Hf2ZrSnSi4O16 (P-4m2) by PBE0 (remark: doubtful: it includes the strain energy of another functional's geometry) → mixing energy relative to HfSnSi2O8 and HfZrSi2O8 in the I-4m2 structure 0.283 meV/atom
Be2MgAs2 (11-20) surface (P-3m1), 7.5 Å thick film by HSE06@PBE → computed direct gap E_g,dir 1.728 eV
Ga3InAs2Sb2 (Pm), neutral point defect V_{As} (next to 3 Ga and 1 In), 32 atoms per supercell, pure elements as reference by MACE-MPA-0 (machine-learned potential) → formation energy E_f 1.4 eV
TaHfSe4 (P2/m), 2D form, 1 layer thick by optB88-vdW → work function 5.0 eV
4H-NbSe2 (P-6m2), sheet, 4 layers by rev-vdW-DF2 → work function 5.8 eV [experiment: NbSe2 (P63/mmc): work function = 5.9 eV]
SnCoNa2O4 (C2/m), neutral point defect V_{Sn}, 32 atoms per supercell, pure elements as reference by DFT-PBE (remark: doubtful) → formation energy E_f 3.8 eV
YTeCl (P63mc), (11-20) surface, 6.4 Å film by HSE06@PBE → conduction band minimum below the vacuum level 2.8 eV
CdCs2SeSO6 (R3m) by DFT (LDA) → compression modulus 51 GPa
WN2 (11-20) surface (P-6m2), 7.2 Å thick film by DFT (LDA) → computed energy band gap 0.0 eV
In4Au (110) surface (Ccce), 8.3 Å thick film by WC (remark: doubtful) → DOS near E_F (about ±0.2 eV) 0.406 states/eV per atom
WZ InP (10-10) surface, 7.1 Å thick film by HSE06@PBE → computed direct gap E_g,dir 1.931 eV [experiment: InP (P63mc): band gap = 1.42 eV (nanostructure, 300 K, photoluminescence)]
MgLi2 (100) surface (Cmcm), 7.3 Å thick film by DFT-PBE (remark: doubtful) → DOS near E_F (about ±0.4 eV) 0.583 states/eV per atom
rock-salt InTe by DFT-PBEsol → DOS near E_F (about ±0.4 eV) 0.397 states/eV per atom
La3Ca4Sr (Im-3m) by DFT-PBEsol → heat of formation 0.1 eV atom⁻¹
AlIn3O6 (R3), neutral point defect V_{In} (site 1 of 3), calculated in a cell of 40 atoms by DFT-PBEsol → total spin moment m_s of the cell 3 Bohr magnetons, maximum local spin moment 0.332 Bohr magnetons
AlGaSc2S6 (Cm) by DFT-PBEsol → ρ_calc 3.271 g/cm^3, average nearest-neighbor distance 2.390 angstrom, length of lattice vector a 12.96 angstrom, b-axis length 3.645 angstrom, lattice constant c 8.496 angstrom, lattice angle β of the conventional cell 106.5 °
CrO3 (Ama2) by PBE0 → computed energy band gap 4.1 eV [experiment: optical gap = 2.0 eV]
Al2CuAg (110) surface (P4mm), 8.0 Å thick film by DFT-r2SCAN → work function 4.4 eV
CoMnCs4S4 (I222) by PBEsol+U → maximum local spin moment 4.290 Bohr magnetons
NiCu9 (P-6m2) by PET-OMat-S (machine-learned potential) → heat of formation 0.0 eV atom⁻¹
SnPb2Se3 (Immm) by DFT-PBE (remark: doubtful: it includes the strain energy of another functional's geometry) → heat of formation -0.5 eV atom⁻¹
AlGa2InSb4 (P3m1), point defect Ge_{Sb} (next to 3 Al and 1 Ga), 1/16 substitution by DFT-PBE → length of lattice vector a 4.428 angstrom, lattice constant c 14.69 angstrom, average distance from the impurity site to the 4 nearest atoms 2.520 angstrom, relative change in volume per atom -1.579 %
MgS (P63mc), point defect Li_{Mg} (site 4 of 4), 1/24 substitution by DFT-r2SCAN (remark: doubtful) → total spin moment m_s of the cell 0.999 Bohr magnetons
rutile TiO2 (001) surface (P42/mnm), 5.8 Å thick film by DFT (LDA) → average nearest-neighbor distance 1.778 angstrom, film thickness t from the outermost nuclear positions 4.575 angstrom, shortest interatomic distance d_min 1.757 angstrom
GaAl5P6 (P3m1), neutral Al-on-P antisite (site 5 of 6), 36-atom cell, from the pure elements by DFT-PBE (remark: doubtful: it includes the strain energy of another functional's geometry) → formation energy E_f 3.4 eV
TiAu2MgGe2 (11-20) surface (R3m), 6.4 Å thick film by DFT-PBEsol → average nearest-neighbor distance 2.566 angstrom, film thickness t from the outermost nuclear positions 5.268 angstrom, shortest interatomic distance d_min 2.496 angstrom
Ca4PSbO (I4mm), (100) surface, 11.3 Å film by DFT (LDA) → surface energy 1.1 J m⁻²
TaBiN2S (P-6m2) by DFT-r2SCAN → DOS near E_F (about ±0.4 eV) 0.123 states/eV per atom
NiCo2Si6 (Immm) by DFT-r2SCAN (remark: doubtful: it includes the strain energy of another functional's geometry) → heat of formation -0.4 eV atom⁻¹
CuAu-ordered AlInAs2, neutral point defect As_{i}, calculated in a cell of 32 atoms by DFT-PBEsol (remark: doubtful: the moment doesn't fit the electron count, so bands are partly filled on this k-mesh) → total spin moment m_s of the cell 0.850 Bohr magnetons, maximum local spin moment 0.121 Bohr magnetons
CSi3 (P-4m2), point defect Al_{Si} (next to 2 C), 1/24 substitution by DFT-PBEsol → substitution energy -0.8 eV
NbTaCN (R3m), neutral point defect V_{N}, 28 atoms per supercell, pure elements as reference by DFT-PBE → formation energy E_f 1.2 eV